Calculated properties

* SrAgSF (P4/nmm), -3.6% [001] uniaxial strain: HSE06@PBE calculated energy band gap 2.40 eV
* MoWO6 (P4/mmm), (001) in-plane biaxial strain of +1%: HSE06@PBE calculated energy band gap 1.73 eV
* NaBa2Ta3O10 (P4/mmm): B3LYP calculated energy band gap 3.87 eV
* alpha-germanium(II) telluride: HSE06@PBE calculated energy band gap 0.65 eV [measured: optical gap = 0.5 eV]
* TiGeO4 (Pnc2), on the lattice of SnGeO4: HSE calculated energy band gap 3.64 eV
* Lu6ZnInC2 (P4/mmm): revPBE calculated energy band gap 0.00 eV
* CdZnCl4, isolated sheet: GGA-PBE calculated energy band gap 4.02 eV
* wurtzite InSb (P63mc), +2% biaxial strain in the (0001) plane: HSEsol calculated energy band gap 0.00 eV [measured: unstrained InSb (cubic, F-43m): band gap = 0.18 eV (300 K)]
* Ti2TaW3 (P3m1), -0.8% biaxial strain in the (0001) plane: rVV10 calculated energy band gap 0.00 eV
* B20 manganese silicide, under biaxial strain of -1.5% in the (001) plane, other dimensions fixed: vdW-DF-cx calculated energy band gap 0.00 eV [measured: unstrained MnSi (P213): band gap = 0 eV (a metal, no gap)]
* 14H-carborundum, -1.6% [1-100] uniaxial strain: GFN1-xTB (tight binding) calculated energy band gap 2.04 eV [measured: unstrained SiC (6H, P63mc): band gap = 3.0 eV (indirect)]
* Cd3SeTe2 (Imm2), at 4 GPa: PBEsol0 calculated energy band gap 2.22 eV
* TaScS2 (P-6m2): GGA-PBE calculated energy band gap 0.00 eV
* CdBi2Te4, sheet: WC calculated energy band gap 0.76 eV
* Ba4MoWCr2O12 (I4/mmm): DFT-LDA (remark: not the ground state) calculated energy band gap 0.00 eV
* arsenous iodide, isolated sheet, isotropic in-plane strain of +2%: GGA-PBE calculated energy band gap 2.26 eV
* NbW2TaSe8 (P3m1): r²SCAN calculated energy band gap 0.00 eV
* Ba3Ti2SnO9 (Cmmm): GGA-PBEsol calculated energy band gap 2.22 eV
* Ga3AlN4 (P-43m): TASK calculated energy band gap 3.77 eV [measured: Ga3AlN4 (alloy, P63mc): band gap = 3.95 eV (film, 106 nm, 300 K, spectroscopic ellipsometry)]
* CsTlNb2O7 (P4/mmm): optB88-vdW calculated energy band gap 0.00 eV
* MnFePd3Ni3 (P4mm): DFT-LDA calculated energy band gap 0.00 eV
* Ga2S2Se (Imm2), (100) in-plane biaxial strain of +1.2%: HSE06@PBE calculated energy band gap 1.34 eV
* B2NP (P-3m1): WC calculated energy band gap 0.00 eV
* MgZn4S3Se2 (R3m): HSE calculated energy band gap 2.89 eV